How well do first-principles methods describe ThS (Fm-3m)?

Lattice constant a: calculated: r2SCAN meta-GGA 5.724 Å; MS2 5.677 Å; r2SCANh 5.714 Å; revTPSS 5.696 Å; DFT (PBEsol) 5.654 Å; DFT-LDA 5.627 Å; HSE06 hybrid DFT 5.686 Å; DFT (PBE) 5.716 Å; rev-vdW-DF2 5.699 Å; RPBE 5.747 Å; PBE0 5.688 Å; LAK 5.791 Å; vdW-DF2 5.885 Å; HSE06+D3 5.616 Å | measured: 5.67 Å (NaCl type)
Band gap: calculated: DFT-LDA 0.00 eV; r2SCAN meta-GGA 0.00 eV; HSE06 hybrid DFT 0.00 eV; LDA (VWN) 0.00 eV; r2SCAN+rVV10 0.00 eV; rVV10 0.00 eV; MS2 0.00 eV; DFT (PBEsol) 0.00 eV; r2SCAN+SOC 0.00 eV; DFT (PBE) 0.00 eV | measured: 0 eV (a metal, no gap)
Volume: calculated: DFT (PBEsol) 22.62 Å³/atom; r2SCAN-L 23.49 Å³/atom; revPBE 23.62 Å³/atom; r2SCAN meta-GGA 23.43 Å³/atom; PBE0 23.01 Å³/atom; vdW-DF3-opt2 23.06 Å³/atom; r2SCAN+D4 23.22 Å³/atom; BLYP 24.67 Å³/atom; rev-vdW-DF2 23.13 Å³/atom; PET-OMat (a learned potential that was trained on PBE), at its own relaxed structure and not DFT's 23.37 Å³/atom; DFT-LDA 22.29 Å³/atom; DFT (PBE) 23.35 Å³/atom; OFR2 22.86 Å³/atom; rVV10 24.04 Å³/atom | measured: 22.93 Å³/atom (diffraction); 22.80 Å³/atom (diffraction)